DFT results

PET-MAD-S 1.6 (machine-learned potential) run on SnGe7Pb4 (space group P3m1) finished: elastic tensor component C44 = 18.71 GPa
PBEsol run on Nb3WO8 (space group C2/m), under uniaxial strain of +0.75% in the [010] direction (remark: doubtful: the average over energy may be far from the value at the Fermi level itself, and can even change the other way) finished: density of states N(E) averaged over approximately E_F ± 0.4 eV = 0.457 states/eV per atom
PBE+U run on RbCoSn3O8 (space group Cm) finished: maximum site-projected spin moment = 0.000 μB
LDA run on Fe (space group Fm-3m) (remark: doubtful) finished: volume = 10 A^3/atom [expt.: Fe (Im-3m): volume = 11.64 Å³/atom (10 K, diffraction)]
GW (G0W0 from PBE) run on ZrPtS4 (space group P2/m), under uniaxial strain of -4.5% in the [010] direction finished: computed E_gap = 1.2 eV
rev-vdW-DF2 run on yellow InI3, (001) plane strained biaxially by +3% finished: strain energy = 2.490 meV/atom, mean biaxial stress (tension positive) = 0.285 GPa
PBEsol run on half-Heusler LiMgP, under uniaxial strain of -0.5% in the [110] direction finished: wavenumber of the lowest-lying optical phonon at the Brillouin zone centre (negative if imaginary) = 306.7 cm^-1, orientationally averaged electronic relative permittivity ε_r,∞ = 7.013, long-wavelength refractive index n_∞ averaged over polarisation directions = 2.648
r²SCAN run on YRu2P2 (space group I4/mmm), +2% uniaxial strain along [001], other dimensions held finished: avg. NN distance r_NN = 2.495 Å, minimum distance from Ru to its nearest neighbors = 2.341 Å, longest Ru–X distance (X = first-shell neighbor) = 2.341 Å
r²SCAN run on HfFe2 (space group Fd-3m), nonmagnetic calculation (remark: doubtful: it includes the strain energy of another functional's geometry) finished: total energy with respect to the ferromagnetically initialised solution = 556.1 meV per Fe atom
PBE+D3(BJ) run on wurtzite CdS (space group P63mc), under +4.5% shear between [11-20] and [0001] (remark: without LO-TO splitting) finished: highest phonon wavenumber at q = 0 (without LO–TO splitting) = 291 cm^-1 [expt.: CdS (F-43m): highest zone-centre phonon = 246 cm⁻¹ (film, 4.1 nm, 100 K, in situ resonant Raman)]
r2SCAN+rVV10 run on ZnCr2S4 (space group Fd-3m), on the lattice of CdCr2S4 finished: electron effective mass = 0.31 mₑ
PBE run on InLiO (space group P4/mmm) finished: density of states N(E) averaged over approximately E_F ± 0.2 eV = 0.162 states/eV per atom, average band velocity magnitude at E_F = 7.455 10⁵ m/s
SevenNet-0 (machine-learned potential) run on ZnZr2 (space group I4/mmm), on the lattice of AuZr2 (remark: without LO-TO splitting) finished: highest phonon wavenumber at q = 0 (without LO–TO splitting) = 146 cm^-1
PET-MAD-S 1.6 (machine-learned potential) run on CsPbBr2I (space group Pmmm) finished: formation energy = -1.5 eV atom⁻¹
SevenNet-l3i5 (machine-learned potential) run on Os2BSb (space group P21) (remark: doubtful: it relaxed to a cell whose proportions differ from the given one's by over 8%) finished: volume = 16 A^3/atom
HSE03 run on TiSe2O6 (space group P21/c), (100) plane strained biaxially by +1.5% finished: computed E_gap = 3.7 eV